compound; symmetry; case; theory; result; experiment
rhombohedral MoB₂; -; -; DFT (PBE); "unit cell dimension a 3.015 Å; cell parameter along the c axis 20.97 Å; calculated density 7.095 g/cm3; average nearest-neighbor distance 1.935 Å; separation of the closest pair of atoms 1.742 Å"; a = 3.015, c = 20.971 Å, density 7.12 g/cm³ (rhomb)
V₂CB; -; (110)-cut slab, about 8 Å thick ({100} on the underlying cubic axes); DFT (PBE); "unit cell dimension a 4.211 Å; unit cell dimension b 4.229 Å; average nearest-neighbor distance 2.045 Å; vertical distance between the top and bottom atoms 6.576 Å"; -
wurtzite GaSb; -; Ge_Ga center, 5.56% Ge; DFT (r2SCAN); "unit cell dimension a 4.350 Å; cell parameter along the c axis 7.117 Å; mean distance between the dopant and its 4 nearest neighbours 2.705 Å; atomic volume change ΔΩ/Ω0 1.043 %"; -
ZnO; -; -; DFT (PBE); "unit cell dimension a 3.280 Å; cell parameter along the c axis 5.293 Å; calculated density 5.481 g/cm3; average nearest-neighbor distance 1.999 Å; separation of the closest pair of atoms 1.999 Å"; a = 3.249, c = 5.206 Å (298 K, diffraction), density 5606 kg/m³ (hexagonal, 293 K)
stannite-type Cu₂ZnSnS₄; -; P_S center, 1 in 16; DFT (PBEsol); "unit cell dimension a 5.365 Å; cell parameter along the c axis 10.82 Å; mean distance between the dopant and its 4 nearest neighbours 2.304 Å; atomic volume change ΔΩ/Ω0 0.130 %"; -
TaZnB4; Pmmm; C substituting for B (site 2 of 2), 6.25% C; DFT (PBE); "unit cell dimension a 3.039 Å; unit cell dimension b 3.418 Å; cell parameter along the c axis 5.278 Å; mean distance between the dopant and its 3 nearest neighbours 1.653 Å; atomic volume change ΔΩ/Ω0 -0.093 %"; -
WNbSi₄; C2/m, no. 12; -; DFT (PBE); "unit cell dimension a 8.669 Å; unit cell dimension b 3.254 Å; cell parameter along the c axis 6.518 Å"; -
Ni2B; I4/mcm; -; DFT (PBEsol); "unit cell dimension a 4.920 Å; cell parameter along the c axis 4.210 Å"; a = 4.99, c = 4.245 Å (CuAl2 type (C16), X-ray diffraction)
PdNiGaAs; Pmn2₁, no. 31; Ag_Pd center, 1 in 8; DFT (r2SCAN); "unit cell dimension a 3.478 Å; unit cell dimension b 5.683 Å; cell parameter along the c axis 6.087 Å; mean distance between the dopant and its 10 nearest neighbours 2.725 Å; atomic volume change ΔΩ/Ω0 0.885 %"; -
Ag9Au5; P3m1; -; DFT (PBEsol); "unit cell dimension a 2.878 Å; cell parameter along the c axis 32.80 Å"; -
Pb₂ZrTiO₄S₂; I4mm, no. 107; -; DFT-LDA; "unit cell dimension a 5.464 Å; cell parameter along the c axis 11.24 Å"; -
Al₇P₃As₂Sb₂; R3m, no. 160; -; DFT (r2SCAN); "unit cell dimension a 4.048 Å; cell parameter along the c axis 69.72 Å"; -
Cd₄Zn₄Se₃Te₅; Pm, no. 6; -; DFT (r2SCAN); "unit cell dimension a 7.589 Å; unit cell dimension b 4.357 Å; cell parameter along the c axis 14.42 Å; calculated density 5.607 g/cm3; average nearest-neighbor distance 2.591 Å; lattice parameter β (conventional cell) 99.75 degrees"; -
Ge₅Si₂C; P3m1, no. 156; under -0.5% of biaxial strain in the (0001) plane (on the ordered crystal's own axes); DFT-LDA; "unit cell dimension a 3.736 Å; cell parameter along the c axis 12.38 Å"; -
NbS; P-6m2; Ta substituting for Nb, 12.5% Ta; DFT (r2SCAN); "unit cell dimension a 3.294 Å; cell parameter along the c axis 3.314 Å; mean distance between the dopant and its 6 nearest neighbours 2.515 Å; atomic volume change ΔΩ/Ω0 -0.193 %"; -
D022 TiAl₃; -; -; DFT (PBEsol); "unit cell dimension a 3.815 Å; cell parameter along the c axis 8.559 Å; calculated density 3.433 g/cm3; average nearest-neighbor distance 2.698 Å; average distance d_avg from Ti to the 12 nearest atoms 2.810 Å"; a = 3.849 Å (tetragonal), density 3.35 g/cm³